Simulation summary

compound; symmetry; system; observed; functional; result
SnGaLiS₄; I4̄; -; -; PBEsol; V/N 22.8 Å^3/atom
Ni₃Ca₂As; R3̄m; -; -; r²SCAN; "volumetric mass density 5.799 g/cm³; mean NN distance 2.676 Å; cell length a 5.181 Å; c-axis lattice parameter 12.24 Å; mean Ni-site bond distance (CN = 12) 2.780 Å"
GaInTi₆; P6̄m2; -; -; HISS; calculated E_g 0.00 eV
HgMg₃Se₄; Cmmm; -; -; SevenNet-0 (machine-learned potential); "G_H 19.92 GPa; Young's modulus (Voigt–Reuss–Hill average) 53.94 GPa; ν_VRH 0.354; v_L (polycrystal) 3.978 km/s; transverse wave speed c_T in a polycrystalline solid 1.893 km/s; Debye temperature from elastic constants 226.2 K"
Fe₃Ge; Fm3̄m; -; Fe3Ge (Pm-3m): ordered moment = 2.2 μB (for Fe, by magnetisation measurements); WC; "density of states N(E) averaged over approximately E_F ± 0.2 eV 0.862 states/eV per atom; mean magnitude of the group velocity on the Fermi surface 2.884 10⁵ m/s; spin polarization P close to the Fermi level -18.01 %; largest atomic spin magnetic moment 2.568 μ_B"
Ga₄In₂NP₄As; P1; (100) plane strained biaxially by +1%, remaining dimensions unchanged; -; HSE06; "calculated minimum direct band gap 0.944 eV; strain energy E_s 2.558 meV/atom; average in-plane normal stress (+ tensile, − compressive) 1.950 GPa"
Al₅PBi₂Sb₂; R3m; -; -; r²SCAN; lowest optical-branch frequency at the BZ center (negative for an imaginary mode) 30.78 cm-1
CdLi₂SiSeS₂Te; P1; -; -; r²SCAN; "orientationally averaged electronic relative permittivity ε_r,∞ 5.234; directionally averaged long-wavelength refractive index 2.288"